DFT results

Compound & Symmetry & Case & Theory & Computed VBM–CBM gap [eV] & experiment \\
\hline
ordered Mg0.5Zn0.5I & P63/mmc & - & DD-r²SCANH & 3.6 & - \\
Y2InTaO7 & Ama2 & - & HLE17 & 3.9 & - \\
BaSrMo2O8 & Pm & - & DFT-HSE06 & 5.7 & BaSrMo2O8 (alloy, I41/a): band gap 4.71 eV (nanostructure, UV-visible absorption) \\
Zn3Cd3SeTe5 & P3m1 & - & DFT-PBEsol & 0.3 & - \\
Ni5Al & Cmmm & -4.5% uniaxial strain along [001] & DFT-HSE06 & 0.0 & - \\
MgZn2O3 & I-4m2 & ε_biax = -1.5% in the (110) plane & PBEsol+D3 & 1.5 & MgZn2O3 (alloy, P63mc): band gap 3.99 eV (film, optical transmission) \\
Pd2P & Fm-3m & on the lattice of Cu2P & PBEsol+DMFT & 0.0 & - \\
cubic indium germanate & - & - & DFT-HSE06 & 3.2 & In2Ge2O7 (C2/m): band gap 4.43 eV \\
Cd2PbO4 & C2/m & - & MVS & 0.7 & Cd2PbO4 (amorphous): optical gap 1.8 eV \\
cupric oxide & P42/mmc & - & PBEsol+DMFT & 2.4 & - \\
Ag4TiS4 & I-42m & - & DFT (LDA) & 1.1 & - \\
TaNb3VN5 & P3m1 & - & DFT-HSE06 & 0.0 & - \\